{"formula": "trigonal Hf4Al3SiC7", "sg": "P3m1, #156", "xc": "DFT (r2SCAN)", "formation energy per atom [eV/atom]": -0.6}
{"formula": "monoclinic ZrSi2O6", "sg": "C2/c, #15", "xc": "DFT (r2SCAN)", "incompressibility [GPa]": 100}
{"formula": "K3CuMg2Si2O8", "sg": "Pca21", "xc": "r²SCAN+rVV10", "formation energy per atom [eV/atom]": -2.5}
{"formula": "SrSb4Te6I2", "sg": "C2221", "xc": "DFT (r2SCAN)", "atomic volume [A^3/atom]": 39}
{"formula": "monoclinic NiGeO3", "sg": "C2/c, #15", "case": "temperature: 300", "xc": "Boltzmann equation in PET-OMat, on a structure that the potential relaxed and DFT didn't", "MLIP-BTE average phonon linewidth normalized by frequency at 300 K [%]": 1.42, "coherence fraction κC/κL at 300 K (MLIP, BTE) [%]": 3.83, "fraction of the scattering of heat-carrying phonons arising from four-phonon (4ph) processes at 300 K in a Boltzmann transport calculation with a machine learning interatomic potential (MLIP) [%]": 4.2, "phonon mean free path at 50% cumulative lattice thermal conductivity at 300 K (BTE, machine-learning potential) [nm]": 56.7}
{"formula": "PbSnGe2Te4", "sg": "R3m", "case": "temperature: 600, bands: hse06, carriers: holes, doping: 19", "xc": "perturbation theory (r²SCAN)", "electronic contribution to the dielectric constant as entered in AMSET": 34.8}
{"formula": "rhombohedral SrHfS3", "sg": "R-3, #148", "xc": "r²SCAN with the gap of HSE06, with independent particles", "film extinction coefficient at 193 nm": 1.17, "n_film(193 nm)": 2.36}
{"formula": "Lu2CrTh3O12", "sg": "Cmme", "case": "temperature: 300", "xc": "DFT (r2SCAN)", "lattice thermal conductivity κL in the c direction at 300 K from the phonon BTE with the r2SCAN functional [W/m-K]": 2.41}
{"formula": "cubic NaSr6Mg23", "sg": "Fm-3m, #225", "xc": "DFT (r2SCAN)", "formation energy per atom [eV/atom]": -0.1}
{"formula": "FeCu", "sg": "P4/mmm", "xc": "OFR2", "highest magnetic moment on any atom [Bohr magnetons]": 2.71, "μ_0M_s [T]": 1.39, "abs(P(EF)) [%]": 55, "ferromagnetic stabilization energy relative to the lowest competing magnetic order [meV per magnetic atom]": 45, "experiment": "Fe0.5Cu0.5 (alloy, Fm-3m): ordered moment 2.35 μB (for Fe, low-temperature saturation magnetization); FeCu (alloy, Fm-3m): saturation moment per atom 1.162 μB (0 K, saturation magnetization)"}
{"formula": "rhombohedral Tl4Ni3PdO14", "sg": "R-3m, #166", "xc": "r²SCAN+U", "total magnetic moment per atom [μB/atom]": 0.0}
{"formula": "monoclinic CuMg5O6", "sg": "C2, #5", "case": "temperature: 300", "xc": "Boltzmann equation in the hybrid HSE06", "remark": "without scattering by spins", "average lattice thermal conductivity at 300 K (HSE06) [W/m-K]": 16.9}
{"formula": "trigonal Zn3SbTe2", "sg": "P3m1, #156", "xc": "r²SCAN+rVV10, from the Fermi surface", "directionally averaged Drude plasma energy [eV]": 2.83}
{"formula": "rhombohedral Sr3Ca3Pb2O8", "sg": "R3m, #160", "case": "(10-14) surface plane", "xc": "DFT (r2SCAN)", "E_surf [J m-2]": 0.8}
{"formula": "hexagonal CsKSb", "sg": "P63/mmc, #194", "xc": "r²SCAN+rVV10", "total magnetic moment per atom [μB/atom]": 0.0}
{"formula": "orthorhombic ZnGa2GeN4", "sg": "Pmn21, #31", "xc": "hybrid DFT (HSE06)", "electron complexity factor (HSE06)": 1, "HSE06 conduction-band effective mass in the light-mass direction [m_0]": 0.20, "HSE06 conduction-band effective mass in the heavy-mass direction [m_0]": 0.23, "smallest HSE06 direct gap between the first and second conduction bands near the band edge [eV]": 2.46, "assured Fermi surface complexity factor for electrons from HSE06": 1, "assured DOS mass md* for electrons from HSE06 [m_0]": 0.21}
{"formula": "Sr3Pd", "sg": "Pnma", "xc": "DFT (r2SCAN)", "theoretical density [g/cm3]": 3.89, "cohesive energy (E_coh) [eV/atom]": 2.72}
{"formula": "orthorhombic Ti3BeB5", "sg": "Amm2, #38", "case": "temperature: 300", "xc": "PET-OMAD, anharmonic (SCPH), on a structure that the potential relaxed and DFT didn't", "minimum static SCPH frequency in the supercell at 300 K with a machine-learning interatomic potential [1/cm]": 136, "lowest cell-doubling ω_static (SCPH, 300 K, MLIP) [1/cm]": 136, "degree of anharmonicity at 300 K with zero-point vibrations included (SCPH, ML potential)": 0.16, "F_vib(300 K, SCPH, MLIP) [meV atom⁻¹]": 87.0, "lowest temperature of dynamical stability from SCPH with an MLIP [K]": 0.0, "σ^A (300 K, SCPH, MLIP, no zero-point motion)": 0.12}
{"formula": "Li2CuVS4", "sg": "P-42m", "case": "temperature: 300", "xc": "Boltzmann equation in PET-MAD, on a structure that the potential relaxed and DFT didn't", "coherence fraction κC/κL at 300 K (MLIP, BTE) [%]": 1.64, "fraction of the scattering of heat-carrying phonons arising from four-phonon (4ph) processes at 300 K in a Boltzmann transport calculation with a machine learning interatomic potential (MLIP) [%]": 21.3, "phonon mean free path at 50% cumulative lattice thermal conductivity at 300 K (BTE, machine-learning potential) [nm]": 31.6, "a-axis lattice thermal conductivity at 300 K (BTE, machine-learned potential) [W/m-K]": 3.20, "MLIP-based phonon thermal conductivity in the b direction at 300 K from Boltzmann transport theory [W/m-K]": 3.20, "lattice thermal conductivity along the c axis at 300 K (BTE, MLIP) [W/m-K]": 10.09}
{"formula": "tetragonal Fe3Ni", "sg": "P4/mmm, #123", "xc": "DFT (r2SCAN)", "theoretical density [g/cm3]": 8.11, "formation energy ΔEcp relative to the most competing phases [meV atom⁻¹]": 25, "N(EF) [per eV per atom]": 0.56}
{"formula": "CdGa2GeAs4", "sg": "I-4", "xc": "r²SCAN+rVV10", "remark": "without scattering by electrons", "r2SCAN-BTE κl ∥ a at 300 K [W/m-K]": 12.56, "b-axis lattice thermal conductivity at 300 K from the Boltzmann transport equation with r2SCAN [W/m-K]": 12.56, "lattice thermal conductivity κL in the c direction at 300 K from the phonon BTE with the r2SCAN functional [W/m-K]": 11.08, "directionally averaged lattice thermal conductivity κl at 300 K for a monoisotopic composition (Peierls–Boltzmann equation, r2SCAN) [W/m-K]": 12.28, "highest principal lattice thermal conductivity (LTC) at 300 K from an r2SCAN phonon BTE calculation [W/m-K]": 12.56}
{"formula": "cubic Cd6Si5Sb12", "sg": "I-43m, #217", "xc": "DFT (r2SCAN)", "total magnetic moment per atom [μB/atom]": 0.0}
{"formula": "orthorhombic BaMgTe2O6", "sg": "Cmcm, #63", "xc": "DFT (r2SCAN)", "atomic volume [A^3/atom]": 16}
{"formula": "tetragonal MgGaAl2", "sg": "P4/mmm, #123", "xc": "r²SCAN+rVV10", "theoretical density [g/cm3]": 3.59, "formation energy ΔEcp relative to the most competing phases [meV atom⁻¹]": 82, "cohesive energy (E_coh) [eV/atom]": 3.09, "N(EF) [per eV per atom]": 0.31}